Calculated properties

| Formula | Space group | System | experimental value | Theory | Calculated direct gap E_g,dir [eV] |
|---|---|---|---|---|---|
| rutile (titania) | - | +2.25% biaxial strain in the (001) plane, other dimensions held | unstrained TiO2 (rutile, P42/mnm): smallest direct gap 3.2 eV | GFN1-xTB (tight binding) | 1.525 |
| rhombohedral O6 Sr1 Ti1 Y2 | R32 | - | - | GLLB-SC | 4.559 |
| hexagonal indium monosulfide | P-6m2 | on the lattice of InSe | unstrained InS (Pnnm): smallest direct gap 2.44 eV (single crystal, 300 K, optical measurements) | r2SCAN+D3(BJ) | 0.732 |
| rhombohedral ordered Hf0.5Zr0.5O2 | R-3m | - | - | optB88-vdW | 3.688 |
| Sn2Ge3Te5 | Cm | +1.6% biaxial strain in the (001) plane | - | GGA-PBE | 0.305 |
| cubic C1 Mg3 Te1 | Pm-3m | -1.6% biaxial strain in the (001) plane | - | PBE0@PBE | 1.889 |
| trigonal ordered Ga0.5Al0.5N | P3m1 | - | - | HSE06@PBE | 4.287 |
| tetragonal ordered Hg0.2Cd0.8Te | I-4 | on the lattice of HgZn4Te5 | unstrained Hg0.2Cd0.8Te (alloy, F-43m): band gap 1.05 eV (300 K, optical transmission) | HSE06@PBE | 1.608 |